Simulation summary

GeSi₅N₈ (space group Pm, #6) (+1.6% (010) biaxial strain) was studied in MACE-MPA-0 (machine-learned potential), where its volume equals 11.2 Å³ per atom.

Within vdW-DF-C09, Nb₂LiNaO₆ (space group R3, #146) (external pressure of 8 GPa) is found to have a volume of 10.7 Å³ per atom.

GaInPAs (space group R3m, #160) was studied in SevenNet-l3i5 (machine-learned potential), where its volume equals 25.1 Å³ per atom.

In the lab, AgInSe2 (I-42d) at ambient pressure shows a volume of 27.00 Å³/atom (diffraction). chalcopyrite AgInSe2 (space group I-42d) (at 6 GPa) was studied in PBE+D4, where its volume equals 25.5 Å³ per atom.

Within PBE+U, Ti₂SrCaO₆ (space group Pmm2, #25) (+2.25% uniaxial strain parallel to [100]) is found to have a volume of 12.3 Å³ per atom.

Within SevenNet-0 (machine-learned potential), Al₈Co₄Ti (space group I4/mmm, #139) is found to have a volume of 13.5 Å³ per atom.

SiGe (space group Pmma) (at 3 GPa) was studied in PBEsol, where its volume equals 20.7 Å³ per atom.

In experiments on VSe (P63/mmc), the volume is 16.59 Å³/atom (diffraction). vanadium monoselenide (VSe) (space group Fm-3m, #225) (initial structure: rock salt) was studied in PBEsol (remark: not the ground state), where its volume equals 17.7 Å³ per atom.